PET-OMat-S (machine-learned potential) run on GaAl4Sb5 (space group #8), +1.2% biaxial strain in the (100) plane finished: atomic volume = 30.7 A^3/atom
revPBE run on HgZn2SeTe2 (space group #156), at 2 GPa finished: atomic volume = 29.2 A^3/atom
TPSS run on hexagonal InN finished: atomic volume = 16.0 A^3/atom; vs experiment: volume 15.39 Å³/atom (diffraction)
PBE+U run on Na2FeInF7 (space group Imma) finished: atomic volume = 14.6 A^3/atom
r²SCAN run on CuAu-I ordered InGaAs2 (space group P-4m2), +0.8% biaxial strain in the (001) plane finished: atomic volume = 25.7 A^3/atom
PET-OMat-S+D3(BJ) (machine-learned potential) run on Ba3SrO4 (space group #221) finished: atomic volume = 20.6 A^3/atom
rev-vdW-DF2 run on GeSe2 (space group P-3m1) finished: atomic volume = 22.9 A^3/atom
PET-OMat-S (machine-learned potential) run on ZrSi5Ge6 (space group #156) finished: atomic volume = 23.0 A^3/atom
MACE-MPA-0 (machine-learned potential) run on cubic Li3Sb, +1.2% biaxial strain in the (111) plane finished: atomic volume = 18.1 A^3/atom; vs experiment: unstrained Li3Sb (Fm-3m): volume 17.64 Å³/atom (diffraction)
GGA-PBE run on Pt5Ni3Ge2Si6 (space group #6), +0.75% uniaxial strain along [100] finished: atomic volume = 14.7 A^3/atom
GGA-PBEsol run on Fe2GaO4 (space group #74), +0.5% biaxial strain in the (100) plane finished: atomic volume = 10.3 A^3/atom
PET-OMat-S (machine-learned potential) run on ScNi3 (space group #221) finished: atomic volume = 12.7 A^3/atom
PET-OMat-S (machine-learned potential) run on Cr2ZrTiN4 (space group #25) finished: atomic volume = 9.9 A^3/atom
vdW-DF run on beta-Mn2V2O7 (space group C2/m), -1.2% uniaxial strain along [010] finished: atomic volume = 13.1 A^3/atom; vs experiment: unstrained Mn2V2O7 (C2/m): volume 12.85 Å³/atom (diffraction)
DFT-LDA run on Sn3N4 (space group P31c) finished: atomic volume = 16.6 A^3/atom
SevenNet-l3i5 (machine-learned potential) run on Ca2TeSeO6 (space group #6) finished: atomic volume = 15.0 A^3/atom
GGA-PBE run on ZnGeP2 (space group R3m) finished: atomic volume = 20.7 A^3/atom; vs experiment: ZnGeP2 (I-42d): volume 20.05 Å³/atom (diffraction)
GGA-PBE run on SiGe (space group C2/m), -1.5% biaxial strain in the (100) plane finished: atomic volume = 21.6 A^3/atom
GGA-PBE run on Sr2TiRuO6 (space group #123) finished: atomic volume = 12.3 A^3/atom
DFT-LDA run on MgZn2O3 (space group C2/m), -0.8% uniaxial strain along [100] finished: atomic volume = 9.4 A^3/atom
TPSS run on cubic PbHfO3 (space group Pm-3m) finished: atomic volume = 14.1 A^3/atom; vs experiment: PbHfO3 (Pbam): volume 13.97 Å³/atom (diffraction)
r²SCAN run on K2TaNbO6 (space group #225), at 5 GPa finished: atomic volume = 12.6 A^3/atom
GGA-PBE run on Ga2Al2AsSb3 (space group #6) finished: atomic volume = 28.9 A^3/atom
PBEsol+D3(BJ) run on zinc-blende ZnS finished: atomic volume = 19.1 A^3/atom; vs experiment: volume 20.51 Å³/atom (diffraction)
GGA-PBE run on SnWO5 (space group #31), -2% biaxial strain in the (001) plane finished: atomic volume = 14.3 A^3/atom
GGA-PBE run on Hf2GeSiO8 (space group #115), at 1.5 GPa finished: atomic volume = 10.5 A^3/atom
GGA-PBEsol run on fluorite CaF2 finished: atomic volume = 13.3 A^3/atom; vs experiment: volume 13.59 Å³/atom (diffraction)
PET-OMat-S (machine-learned potential) run on EuTa2O6 (space group #123) finished: atomic volume = 14.0 A^3/atom; vs experiment: EuTa2O6 (Pmmm): volume 13.02 Å³/atom (diffraction)
GGA-PBE run on Ta2N2PCl (space group #7), -2% biaxial strain in the (010) plane finished: atomic volume = 14.1 A^3/atom
PBE+U run on K6Cr2O7 (space group #14) finished: atomic volume = 19.2 A^3/atom
vdW-DF-cx run on Hg4BeTe5 (space group Imm2) finished: atomic volume = 31.5 A^3/atom
r²SCAN+D4 run on BiSbSTe2 (space group #160), +1% biaxial strain in the (0001) plane finished: atomic volume = 31.0 A^3/atom